First-principles data

Crystal; Space group; System; Method; Remark; Result; experiment
GeIr3La2; R-3m; -; vdW-DF-cx; -; average DOS within approximately ±0.2 eV of the Fermi level 0.600 states/eV per atom; -
AlIn3N3Sb; Pmm2; -; HSE06; -; calculated electronic band gap 0.00 eV; -
Li2NbO6Ta; Amm2; -; PBEsol; -; E_form -2.53 eV atom⁻¹; -
Ag2AlInO4; C2/m; -; r2SCAN; doubtful; hole effective mass (harmonic mean over directions) 1.106 m0; -
AuPd2Pt; P4/mmm; -; r2SCAN; -; min. optical phonon freq. at Γ (imag. as negative) 69.56 cm-1; -
LaYCo2Ge2Si4; Amm2; -; PBEsol; -; min. optical phonon freq. at Γ (imag. as negative) 99.83 cm-1; -
Al2As2In2PSb; Pm; -; PBEsol; doubtful; hole effective mass (harmonic mean over directions) 0.125 m0; -
CHf3N3W; Amm2; -; rev-vdW-DF2; doubtful: it includes the strain energy of another functional's geometry; E_form -1.44 eV atom⁻¹; -
GaGeLa2; Fm-3m; -; r2SCAN; -; "density 6.541 g/cm3; mean nearest-neighbour (NN) spacing 3.260 Å; cell parameter a 7.528 Å; average of the 8 shortest interatomic distances from the Ga site 3.260 Å"; -
Au2BaSeSiTe3; Cm; at the lattice parameters of BaAg2SiTe3Se; HSE06; doubtful; calculated lowest direct bandgap 1.128 eV; -
KS3Sn; P-1; -; r2SCAN; -; "cell parameter a 6.640 Å; unit cell dimension b 6.699 Å; unit-cell parameter c 7.773 Å; density 3.017 g/cm3; mean nearest-neighbour (NN) spacing 2.521 Å; mean S NN distance 2.315 Å"; -
YAgS2; P2/m; -; LDA; -; V/N 21.6 Å^3/atom; -
Cs4Sr4AsPBi2; I4mm; -; PBEsol; -; calculated lowest direct bandgap 0.930 eV; -
monoclinic silver(I) carbonate; -; biaxial ε∥ = -0.75%, (010) plane; r2SCAN; -; "cell parameter a 3.156 Å; unit cell dimension b 9.706 Å; unit-cell parameter c 4.866 Å; density 6.155 g/cm3; mean nearest-neighbour (NN) spacing 1.596 Å; shortest O–neighbor distance in the first coordination shell 1.283 Å"; "Ag2CO3 (P21/m): a = 4.852, b = 9.549, c = 3.254 Å (295 K, synchrotron X-ray powder diffraction, on the paper's own axes); unstrained Ag2CO3 (monoclinic, P21/m): density 6.077 g/cm³ (293 K)"
CrMoV2; Fm-3m; uniaxial strain ∥ [110]: +1.5%; HSE06; -; min. optical phonon freq. at Γ (imag. as negative) 240.4 cm-1; -
Nb3NiPd2Ti6; Cmmm; [100]–[001] shear strain: +1.12%; r2SCAN; -; "mean nearest-neighbour (NN) spacing 2.714 Å; shortest Ni–neighbor distance in the first coordination shell 2.696 Å; longest Ni–X distance (X = first-shell neighbor) 2.739 Å"; -